Simulation summary

Cs2NiSbP in P21/m was studied in r2SCAN, where its calculated band-gap energy equals 0.76 eV. YMoBr6 in P321 was studied in r²SCAN+D4, where its max. atomic moment equals 1.89 Bohr magnetons and its saturation magnetic polarisation J<sub>s</sub> equals 0.00 T. LuFeCo in Imma (transition: Curie) was studied in PBE linear response, Monte Carlo, where its Curie point from linear-response theory equals 880 K. LaGeI in P-3m1 was studied in PBE, where its formation energy per atom equals -1.14 eV per atom. ScW<sub>3</sub>OsB<sub>5</sub> in Cmcm was studied in r2SCAN, where its magnetization M equals 0.03 μB/atom. Rb<sub>2</sub>Pb<sub>2</sub>S<sub>3</sub> in I2<sub>1</sub>3 was studied in r²SCAN+rVV10, where its formation energy per atom equals -0.92 eV per atom. antifluorite K<sub>2</sub>Po was studied in r2SCAN, where its clamped-ion permittivity ε<sub>∞</sub> computed with the r2SCAN functional equals 3.59. In experiments on KO2 (I4/mmm), the density is 2.16 g/cm³ (298 K). alpha-KO<sub>2</sub> was studied in PBE, where its mass density equals 2.22 g/cm3, its signed distance to the hull of all other phases (positive above) equals -54 meV atom⁻¹, its cohesive energy of the solid equals 3.24 eV per atom and its density of states at the Fermi level equals 0.86 per eV per atom. CoNi3H in Pm-3m was studied in PBEsol, where its mean atomic volume equals 8.8 Å³/atom. Experimentally, FeZrCl6 (P-31c) has a volume of 25.20 Å³/atom (diffraction). Within r²SCAN+rVV10, FeZrCl<sub>6</sub> in P-31c is found to have a mean atomic volume of 24.5 Å³/atom. Experiment gives BiCuOSe (P4/nmm) a bulk modulus of 83 GPa (powder, synchrotron XRD in diamond anvil cell). Within r²SCAN+rVV10, BiCuOSe in P4/nmm is found to have a B<sub>0</sub> of 91 GPa. defect chalcopyrite CdIn2Te4 in I-4 was studied in a learned potential, quasi-harmonic to first order, on a structure that the potential relaxed and DFT didn't, where its α<sub>c</sub> (300 K, MLIP) equals 7.1 ppm/K. Ca<sub>2</sub>MnS<sub>3</sub> in P-3m1 was studied in r2SCAN, where its calculated smallest direct gap equals 2.06 eV. CsAlSn<sub>2</sub>Te<sub>6</sub> in P1 was studied in HSEsol, where its calculated smallest direct gap equals 1.82 eV and its mass density equals 5.13 g/cm3. NaCuSiS<sub>3</sub> in P2<sub>1</sub> was studied in r²SCAN+rVV10, where its mean atomic volume equals 20.1 Å³/atom. Within r2SCAN, RbGaCr2O8 in C2/m is found to have a mass density of 3.44 g/cm3, a signed distance to the hull of all other phases (positive above) of -34 meV atom⁻¹ and a cohesive energy of the solid of 4.74 eV per atom.